r2SCAN meta-GGA run on LiHgZr₂Te₄ (#164) finished: volume = 29.6 Å^3/atom
HSE06 hybrid DFT run on Hf₄Ta₂O₁₃ (#46) finished: volume = 10.6 Å^3/atom
r2SCAN+rVV10 run on AgI₇Br₂ (#5) finished: volume = 36.6 Å^3/atom
r2SCAN+D4 run on (HClO)(Cl₂) (#14) finished: volume = 22.3 Å^3/atom
HSE06 hybrid DFT run on Sr₂MnRuO₆ (#87) finished: volume = 11.9 Å^3/atom
DFT (PBE) run on MgMo₂O₇ (#84) finished: volume = 36.4 Å^3/atom [experimental value: MgMo2O7 (P21/c): volume 15.68 Å³/atom (diffraction)]
r2SCAN meta-GGA run on V₄IrPtB₄ (#47), nonmagnetic calculation finished: volume = 10.2 Å^3/atom
r2SCAN meta-GGA run on WFeSi (#62), nonmagnetic calculation finished: volume = 12.4 Å^3/atom
r2SCAN+rVV10 run on Ba₂SnBr₆ (#164) finished: volume = 38.7 Å^3/atom
r2SCANh run on BaZr(BO3)2 (R-3m) finished: volume = 13.1 Å^3/atom [experimental value: BaZr(BO3)2 (R3c): volume 13.07 Å³/atom (diffraction)]
r2SCAN meta-GGA run on α-cristobalite SiO2 (P41212) finished: volume = 14.3 Å^3/atom [experimental value: volume 14.35 Å³/atom (diffraction)]
DFT (PBE) run on Cs₃Lu₂I₉ (#164) finished: volume = 48.0 Å^3/atom
r2SCAN+rVV10 run on NaFeAs (#129) finished: volume = 18.6 Å^3/atom
DFT (PBE) run on Y₃Sc₃FePd₂ (#189) finished: volume = 22.4 Å^3/atom
DFT (PBE) run on LuTaOs2Si (P4/mbm) finished: volume = 16.9 Å^3/atom
r2SCAN meta-GGA run on BaAgBS₃ (#174) finished: volume = 27.1 Å^3/atom
r2SCAN+rVV10 run on GaSiSe (#166) finished: volume = 23.0 Å^3/atom
r2SCAN+rVV10 run on Hf₃Zr₂CoSb₃ (#193) finished: volume = 20.1 Å^3/atom
r2SCAN+rVV10 run on CrClF (#59) finished: volume = 18.1 Å^3/atom
r2SCAN+rVV10 run on Cs₄FeS₂I₂ (#65) finished: volume = 40.8 Å^3/atom
r2SCAN meta-GGA run on Cu₃Ir₄O₁₂ (#204) finished: volume = 10.5 Å^3/atom
r2SCAN+rVV10 run on VOF2 (P4/nmm) finished: volume = 13.7 Å^3/atom
r2SCAN meta-GGA run on TmHf₃Ni₄ (#6) finished: volume = 16.5 Å^3/atom
DFT (PBE) run on Li₂CaNi₆Rh₃ (#166) finished: volume = 14.3 Å^3/atom
r2SCAN+rVV10 run on Sr₃PtI₄ (#176) finished: volume = 35.2 Å^3/atom
r2SCAN meta-GGA run on Ba₄SnTeS₄ (#11) finished: volume = 33.1 Å^3/atom
r2SCAN+U run on AgMn2O4 (Imma) finished: volume = 11.6 Å^3/atom
DFT (PBE) run on YCoSn (P-62m) finished: volume = 19.8 Å^3/atom
r2SCAN+U run on Ag2BaMnV2O8 (P-3) finished: volume = 13.9 Å^3/atom [experimental value: volume 13.95 Å³/atom (diffraction)]
r2SCAN meta-GGA run on CaNi₂Cd₂Zn (#191) finished: volume = 17.7 Å^3/atom
r2SCAN+rVV10 run on Ta₃PoI₅ (#2) finished: volume = 32.5 Å^3/atom
r2SCAN meta-GGA run on GdTiTaO₆ (#149) finished: volume = 12.7 Å^3/atom